First-principles data

## TiV₃O₈ (titanium vanadium oxide) (Cm, #8), -3.6% biaxial strain parallel to (001), zero out-of-plane strain
rSCAN results
net moment: 0.25 μB/atom

## KTlI₂ (potassium thallium iodide) (P3̄m1, #164)
r2SCAN results
volume: 44.5 Å³/atom

## BaSrHfZrO₆ (P2/m, #10), 6 GPa
RPBE results
mean electron mass: 0.51 m_e

## Ge₂SiC (P4̄m2, #115), (100) biaxial strain, ε = +1%
PBEsol+D3(BJ) results
calculated band gap: 0.00 eV

## TiReS₂Se₂ (P6̄m2, #187)
MACE-MPA-0 (machine-learned potential) results
remark: doubtful: it includes the strain energy of another functional's geometry
energy of formation: -0.61 eV/atom

## orthorhombic SiP2 (Pbam), +4.5% shear strain between [010] and [001]
HSE06@PBE results
calculated band gap: 1.84 eV
experiment: unstrained SiP2 (Pbam): optical gap 1.89 eV (300 K, optical absorption)

## Fe-Pt-Pd-Ni compound Fe₃PtPd₄Ni₄ (Pmm2, #25)
EAM (force field) results
lowest optical phonon at the zone centre (negative if imaginary): 75.23 cm⁻¹

## wurtzite AlN (P6₃mc, #186)
PW91 results
shear modulus (Hill average): 121.1 GPa
Young's modulus (Hill average): 301.4 GPa
elastic constant C11: 377.0 GPa
elastic constant C12: 130.0 GPa
elastic constant C13: 99.85 GPa
experiment: shear modulus 137 GPa (ceramic, 298 K), Young's modulus 320 GPa (ceramic, 170 W/m/K grade substrate), C11 411 GPa (wurtzite, single crystal, Brillouin scattering), C12 148.5 GPa (single crystal, ultrasonic pulse-echo), C13 99 GPa (wurtzite, 298 K)